DFT results

PET-OMat-S (machine-learned potential) predicts that Al4Ru5CoWTi in Pmm2, #25 has a formation energy of -0.58 eV/atom.
DFT-PBEsol predicts that a (010)-oriented surface of ordered InP0.5As0.5 in Pmc21, #26 (14.6 Å slab) has a surface energy of 0.49 J/m2.
DFT-PBEsol predicts that a (001)-oriented surface of EuH2 in Pnma, #62 (3.5 Å slab) has a surface energy of 0.84 J/m2.
DFT-r2SCAN predicts that a neutral Ti-on-Nb antisite defect (next to 4 Nb and 10 Ti) in Mo2Nb5Ti5 in C2/m, #12 (vs. pure elements, 36 atoms/cell) has a formation energy of 0.12 eV.
DFT-PBEsol gives Y substituting for Zr in ZrRu3C in Pm-3m (1 in 8) a substitution energy of 0.44 eV.
r2SCAN+D3(BJ) predicts that a neutral Mg-on-Au antisite defect in AuMgKSe2 in P2/c, #13 (simulation box of 30 atoms) has a calculated widest gap near the Fermi level of 1.513 eV and a calculated gap between filled and empty levels of 0.000 eV.
DFT-r2SCAN predicts that RhMg2 in P-62m, #189 has a volume of 16.8 Å³/atom.
PET-OMat-S (machine-learned potential) predicts that infinite-layer FeCaO2 in P4/mmm, #123 has an energy of mixing from CaO and FeO in the Fm-3m structure of 67.26 meV/atom.
optB88-vdW predicts that Cl incorporated on the F sublattice in VHfF6 in Fm-3m, #225 (Cl doping level: 16.7%) has a net spin moment of the cell of 3 μB and a largest spin moment on one atom of 2.687 μB.
DFT-HSE06 gives a (001)-oriented surface of InAg2Au3 in P2/m, #10 (19.2 Å slab) a density of states within about 0.2 eV of the Fermi level of 0.248 states/eV per atom.
r2SCAN+SOC predicts that a (110)-oriented surface of RhIr4 in I4/m, #87 (12.8 Å slab) (remark: doubtful: it includes the strain energy of another functional's geometry) has a surface energy of 3.31 J/m2.
DFT (LDA) predicts that Cl incorporated on the S sublattice (site 2 of 6) in HgCd2S3 in Cm, #8 (sublattice concentration 1/18) (remark: doubtful: it includes the strain energy of another functional's geometry) has a substitution energy of 0.38 eV.
DFT (LDA) predicts that GaMg3 in Pm-3m has a calculated band gap of 0.00 eV.
PET-OMAD-S (machine-learned potential) gives a neutral Ba vacancy in Al6RhBa in P4/mmm, #123 (vs. pure elements, 32 atoms/cell) a formation energy of 2.67 eV.
SCAN+rVV10 gives a (001)-oriented surface of Ag2Mg4Sr in P42/mnm, #136 (4.6 Å slab) (remark: doubtful: it includes the strain energy of another functional's geometry) a surface energy of 0.93 J/m2.
LDA (VWN) gives a (0001)-oriented surface of CoMn3 in P63/mmc, #194 (7.8 Å slab) (remark: doubtful: it includes the strain energy of another functional's geometry) a surface energy of 3.40 J/m2.
DFT-r2SCAN predicts that a (100)-oriented surface of Al2Ag4La in I4/mmm, #139 (3.5 Å slab) has a surface energy of 1.17 J/m2.
DFT-PBEsol predicts that a (110)-oriented surface of AgBa5 in P4/mmm, #123 (5.9 Å slab) has a surface energy of 0.36 J/m2.
DFT-PBEsol predicts that Hf incorporated on the Ta sublattice in Au5Ta in Amm2, #38 (sublattice concentration 1/6) has a substitution energy of -1.28 eV.
DFT-PBEsol gives a neutral In vacancy (site 4 of 4) in ordered InP0.75As0.25 in P3m1, #156 (vs. pure elements, 32 atoms/cell) a formation energy of 3.81 eV.
DFT (LDA) predicts that an ultrathin sheet of ordered ZrS0.5Se0.5Te in Pm, #6 (1L) (remark: doubtful: it includes the strain energy of another functional's geometry) has a formation energy of -1.17 eV/atom.
DFT-PBEsol predicts that a (010)-oriented surface of MoTaSi in Ima2, #46 (9.0 Å slab) has a density of states within about 0.2 eV of the Fermi level of 0.958 states/eV per atom.
DFT-r2SCAN predicts that Ru3IrSc2As4 in C222, #21 has a mean distance from Ir to its 4 nearest neighbours of 2.442 Å.
As measured, Ti2N (P42/mnm) has a volume of 12.37 Å³/atom (diffraction). SevenNet-l3i5 (machine-learned potential) gives anti-rutile Ti2N a volume of 12.4 Å³/atom.
MACE-MPA-0 (machine-learned potential) gives a neutral Nb vacancy (site 1 of 2) in SnZrNb2S8 in P3m1 (48-atom cell, from the pure elements) (remark: doubtful: it includes the strain energy of another functional's geometry) a formation energy of 4.07 eV.
SevenNet-l3i5+D3(BJ) (machine-learned potential) predicts that neutral interstitial F in ZrP2O6F2 in P-3, #147 (vs. pure elements, 33 atoms/cell) has a formation energy of -0.16 eV.
DD-RSH-CAM gives the neutral F interstitial in ordered Sn0.5Ge0.25Si0.25O2 in Imm2, #44 (simulation box of 36 atoms) a calculated widest gap near the Fermi level of 5.626 eV, a calculated gap between filled and empty levels of 5.626 eV, a net spin moment of the cell of 1 μB and a largest spin moment on one atom of 0.652 μB.
TPSS gives an ultrathin sheet of ordered W0.5Mo0.5Te0.5SSe0.5 (remark: doubtful) an electron affinity of 4.56 eV.
rev-vdW-DF2 gives a neutral Te-on-Tl antisite defect in TlAsTe2 in R3m, #160 (vs. pure elements, 28 atoms/cell) (remark: doubtful: it includes the strain energy of another functional's geometry) a formation energy of 1.13 eV.
DFT-r2SCAN predicts that Rh substituting for Be in wurtzite BeO in P63mc (1 in 18) (remark: doubtful: two programs disagree under PBEsol) has a largest spin moment on one atom of 2.109 μB.
MVS predicts that Cd incorporated on the Al sublattice in Cr3Si-type AlNb3 (Cd doping level: 6.25%) has a density of states within about 0.4 eV of the Fermi level of 1.164 states/eV per atom.
DFT-HSE06 predicts that ZnCuPt2 in I4/mmm, #139 has a density of states within about 0.2 eV of the Fermi level of 0.256 states/eV per atom and a mean Fermi velocity of 11.02 10⁵ m/s.